First-principles data

When hexagonal MoVN<sub>2</sub> (space group P-6) is calculated with DFT-PBEsol, the C<sub>33</sub> is 877.2 GPa, the C<sub>44</sub> is 212.4 GPa, the Voigt-Reuss-Hill Poisson ratio ν<sub>VRH</sub> is 0.227, the polycrystalline P-wave velocity is 9.375 km s⁻¹, the aggregate shear-wave velocity V<sub>S</sub> is 5.572 km s⁻¹ and the θ<sub>D</sub> from the mean sound velocity is 878.8 K.
We ran hybrid DFT (HSE06) on tetragonal KCoO<sub>2</sub> (space group P4/nmm) (+2% biaxial strain in the (001) plane, other dimensions held) (remark: not the ground state) and found that its magnetization M is 1.00 μB per atom.
When cubic HfNiCuIn (space group F-43m) (-2% biaxial strain in the (001) plane) is calculated with HISS+SOC, the DOS within ~0.2 eV of E<sub>F</sub> is 0.272 states/eV per atom, the average electron speed at the Fermi level is 6.045 10⁵ m/s, the ΔE vs. the undeformed cell is 7.456 meV atom⁻¹ and the direction-averaged in-plane stress σ<sub>ip</sub> (positive for tension) is -3.775 GPa.
When trigonal Hf<sub>3</sub>SnSe<sub>8</sub> (space group P-3m1) is calculated with vdW-DF-cx (remark: doubtful: it includes the strain energy of another functional's geometry), the mixing energy relative to SnSe<sub>2</sub> and HfSe<sub>2</sub> in the P-3m1 structure is 39.25 meV atom⁻¹.
We ran hybrid DFT (HSE06) on Ge3Si (space group P3m1) (+1% biaxial strain in the (0001) plane) and found that its calculated minimum vertical band gap is 0.428 eV.
We ran PBEsol+D4 on trigonal Na<sub>6</sub>OTe<sub>2</sub> (space group P-3m1) and found that its formation energy per atom is -0.99 eV atom⁻¹.
We ran GW (G₀W₀@r2SCAN) on B8 magnesium telluride and found that its calculated minimum vertical band gap is 3.287 eV. When MgTe (F-43m) is measured, the band gap is 3.5 eV (quoted in the Experimental column of Table 1).
We ran PET-MAD-S 1.6 (machine-learned potential) on rhombohedral YAlH<sub>6</sub> (space group R-3m) and found that its formation energy per atom is -0.17 eV atom⁻¹.
We ran rMS-RPBEl on LaScCu2Ga2 (space group P-3m1) (at 3 GPa) and found that its DOS within ~0.2 eV of E<sub>F</sub> is 0.565 states/eV per atom.
When tetragonal CdGa<sub>2</sub>SiAs<sub>4</sub> (space group I-42m) is calculated with DFT (LDA), the harmonic average of the effective mass of holes over crystal directions is 0.070 m_e, the G<sub>Hill</sub> is 40.40 GPa, the polycrystalline Young's modulus (Hill) is 102.1 GPa, the C<sub>11</sub> is 110.6 GPa and the C<sub>12</sub> is 52.46 GPa.
When rhombohedral CsYSe<sub>2</sub> (space group R-3m) is calculated with vdW-DF-C09, the calculated band-gap energy is 1.74 eV.
When hexagonal Ba<sub>2</sub>LiAuAs<sub>2</sub> (space group P-6m2) (+2% biaxial strain in the (10-10) plane) is calculated with PET-OMat-S (machine-learned potential), the ΔE vs. the undeformed cell is 5.855 meV atom⁻¹ and the direction-averaged in-plane stress σ<sub>ip</sub> (positive for tension) is 1.641 GPa.
We ran r2SCAN+D3(BJ) on trigonal Pb<sub>2</sub>ZnI<sub>6</sub> (space group P-31m) and found that its cell volume per atom is 40.1 A^3/atom.
We ran PET-OMAD-S (machine-learned potential) on cubic GaCu<sub>3</sub> (space group Pm-3m) and found that its frequency of the lowest Γ-point optical mode (negative values denote imaginary frequencies) is 152.7 1/cm.
When rhombohedral Ga<sub>2</sub>Al<sub>5</sub>As<sub>2</sub>Sb<sub>5</sub> (space group R3m) (+1.2% uniaxial strain along [0001]) is calculated with Hartree-Fock, the cell volume per atom is 28.6 A^3/atom.
When orthorhombic Y<sub>2</sub>AuGe (space group Amm2) (on the lattice of Y2PdGe) is calculated with DFT-PBEsol (remark: without LO-TO splitting), the highest optical phonon frequency at Γ is 207 1/cm.
We ran DFT-PBEsol on hexagonal TiAgZn (space group P-6m2) and found that its calculated band-gap energy is 0.00 eV.
When V5Pb (space group Cmmm) is calculated with hybrid DFT (HSE06), the frequency of the lowest Γ-point optical mode (negative values denote imaginary frequencies) is 124.9 1/cm.
When tetragonal TaGaP (space group P4/nmm) is calculated with DFT-PBEsol, the frequency of the lowest Γ-point optical mode (negative values denote imaginary frequencies) is 94.17 1/cm.
We ran r2SCAN+D3(BJ) on trigonal Zr<sub>2</sub>SnPtS<sub>8</sub> (space group P3m1) and found that its calculated minimum vertical band gap is 1.474 eV.
When tetragonal TiPd (space group P4/nmm) is calculated with DFT (r2SCAN), the DOS within ~0.2 eV of E<sub>F</sub> is 0.910 states/eV per atom.
We ran DFT-PBEsol on monoclinic Na<sub>2</sub>Au<sub>2</sub>SnPbO<sub>4</sub> (space group C2) and found that its harmonic average of the effective mass of holes over crystal directions is 0.498 m_e, its G<sub>Hill</sub> is 15.26 GPa, its polycrystalline Young's modulus (Hill) is 41.07 GPa, its Voigt-Reuss-Hill Poisson ratio ν<sub>VRH</sub> is 0.346 and its polycrystalline P-wave velocity is 2.762 km s⁻¹.
When tetragonal CuSiP<sub>2</sub> (space group I-42d) is calculated with PET-MAD-S 1.6 (machine-learned potential), the frequency of the lowest Γ-point optical mode (negative values denote imaginary frequencies) is 114.7 1/cm.
When Ba3SSe2 (space group C2/c) is calculated with PET-OMAD-S (machine-learned potential), the cell volume per atom is 34.2 A^3/atom.
When trigonal Ga<sub>3</sub>NAs<sub>2</sub> (space group P3m1) (at 1.5 GPa) is calculated with DFT (LDA), the cell volume per atom is 18.0 A^3/atom.
When tetragonal Ga<sub>2</sub>AlAs<sub>3</sub> (space group I-4m2) (+1% biaxial strain in the (001) plane) is calculated with PBEsol+D3(BJ), the cell volume per atom is 22.6 A^3/atom.
When Mg5InSi (space group P4/mmm) is calculated with DFT (r2SCAN), the calculated band-gap energy is 0.00 eV.
We ran hybrid DFT (HSE06) on tetragonal WO<sub>3</sub> (tungstic oxide) (space group P-42<sub>1</sub>m) (-1.5% biaxial strain in the (100) plane) and found that its unit cell dimension c is 3.841 Å, its calculated density is 6.979 g/cc, its mean distance to the closest neighbouring atom is 1.782 Å, its shortest O–neighbor distance in the first coordination shell is 1.754 Å, its longest O bond length in the first coordination shell is 2.137 Å and its strain along the (100) plane normal is 2.537 %. Experimentally, unstrained WO3 (P21/c) has a density of 7.16 g/cm³ (crystalline, approximate).
We ran r2SCAN+rVV10 on orthorhombic TaPt (space group Cmcm) and found that its formation energy per atom is -0.59 eV atom⁻¹.
We ran DFT-PBEsol on tetragonal Hf<sub>3</sub>ZrRh<sub>2</sub> (space group P4/mmm) (remark: without LO-TO splitting) and found that its highest optical phonon frequency at Γ is 192 1/cm.
When IrO2 (space group P42/mnm) (+1.5% uniaxial strain along [001]) is calculated with DFT-PBEsol, the cell volume per atom is 10.6 A^3/atom. When unstrained IrO2 (P42/mnm) is measured, the volume is 10.68 Å³/atom (diffraction).
We ran DFT (LDA) on tetragonal Pd<sub>2</sub>Cu<sub>2</sub>Zn (space group I4/mmm) and found that its cell volume per atom is 12.4 A^3/atom.